DFT results

| Formula | Space group | System | Theory | Calculated minimum direct energy gap [eV] | measured |
|---|---|---|---|---|---|
| B2 RbBr (1 1 0) | - | 14.4 Å film | PBE0@PBE | 5.612 | bulk RbBr (rocksalt, Fm-3m): band gap 7.4 eV |
| HfO₂ (hafnium oxide) | P4₂/nmc, tetragonal | (1 0 0) surface, 7.1 Å film | PBE | 3.994 | bulk HfO2 (phase not stated): smallest direct gap 5.9 eV |
| 1T-HfSe2 | P-3m1 | sheet, 4 layers | HSE06 | 2.169 | bulk HfSe2 (1T, P-3m1): smallest direct gap 2.02 eV (reflectivity) |
| thortveitite-type In₂Ge₂O₇ (1 1 0) | C2/m, monoclinic | 16.0 Å film | HSE06 | 3.305 | bulk In2Ge2O7 (C2/m): band gap 4.43 eV |
| PbBr2 | P63mc | sheet, 2 layers | LDA (VWN) | 2.582 | bulk PbBr2 (Pnma): band gap 4.1 eV (8 K, two-photon excitation spectroscopy) |
| zinc blende GaN (1 1 0) | F4̄3m, cubic | 7.9 Å film | LDA | 1.734 | bulk GaN (cubic, F-43m): band gap 3.3 eV |
| Ge2AsP | Cm | sheet, 1 layer | PBE0@PBE | 2.898 | - |
| InS | R3m | sheet, 1 layer | HSE06@PBE | 2.755 | bulk InS (orthorhombic, Pnnm): smallest direct gap 2.58 eV (single crystal, 10 K, optical absorption) |
| rhombohedral Bi2Se3 | R-3m | sheet, 1 layer | r2SCAN | 1.550 | Bi2Se3 (tetradymite-type, 6 quintuple layers, R-3m): optical gap 0.5 eV (few layers, film, 6 layers, optical absorption) |
| InGaP2 | Pmn21 | (100) surface, 8.0 Å film | PBE+D3(BJ) | 1.430 | bulk Ga0.5In0.5P (alloy, F-43m): band gap 1.9 eV (298 K, direct, random alloy (disordered Ga/In)) |
| KYS₂ (potassium yttrium sulfide) | R3̄m, rhombohedral | (112̄0) surface, 4.1 Å film | revPBE | 3.150 | - |
| tetragonal SrTiO₃ | - | - | PBE | 2.055 | band gap 3.26 eV (perovskite, single crystal, 3 K, optical absorption) |